DFT results

At the r²SCAN level, WMoRuCu (#25) shows an energy of formation of 0.2 eV per atom.
At the HSE level, In2Ga2S5Se (#5) (uniaxially strained by -4.5% along [100], zero transverse strain) shows a lowest optical phonon at the zone centre (negative if imaginary) of 59.03 cm⁻¹.
According to GGA-PBEsol, hexagonal delafossite ScCuO2 (uniaxially strained by +2% along [0001], zero transverse strain) has a lowest optical phonon at the zone centre (negative if imaginary) of 60.47 cm⁻¹, a mean electronic relative permittivity of 6.075, a long-wavelength refractive index (mean over directions) of 2.465 and a birefringence (extraordinary less ordinary index) of -0.148.
At the MACE-MPA-0 (machine-learned potential) level, ZrPd3B (#221) shows an energy of formation of -0.4 eV per atom.
According to GGA-PBEsol, InAl4P3As2 (#44) has an energy of formation of -0.4 eV per atom.
At the HSE level, Co3N (#182) (+1.5% uniaxial deformation along [0001]) (remark: doubtful: the cell isn't fully relaxed) shows a density of states within about 0.2 eV of the Fermi level of 0.146 states/eV per atom, a spin polarisation near the Fermi level of -45.02 %, a largest spin moment on one atom of 2.101 μB, an energy relative to the unstrained cell of 66.50 meV/atom and a uniaxial stress, positive in tension of 2.864 GPa.
At the rVV10 level, SBr (#41) (under 4 GPa) shows a volume of 24 Å³ per atom. Experimentally, SBr (Aea2) at ambient pressure has a volume of 30.02 Å³/atom (diffraction).
According to r²SCAN, In2SnTe5 (#1) has a volume of 41 Å³ per atom.
According to AM05, LaAgZnAl2 (#44) has a computed band gap of 0.0 eV.
According to GGA-PBEsol, MoPd4 (I4/m) (+1% biaxial strain in the (001) plane) has a density of states within about 0.2 eV of the Fermi level of 0.807 states/eV per atom, an energy relative to the unstrained cell of 2.323 meV/atom and a mean in-plane stress, positive in tension of 2.500 GPa.
According to HSE, tetragonal HfO2 (-1% uniaxial deformation along [110]) has a computed band gap of 6.3 eV. Experiment gives unstrained HfO2 (phase not stated) a band gap of 5.6 eV.
According to MACE-MPA-0 (machine-learned potential), SrCaAg2Zn2Si4 (#21) has a lowest optical phonon at the zone centre (negative if imaginary) of 61.20 cm⁻¹.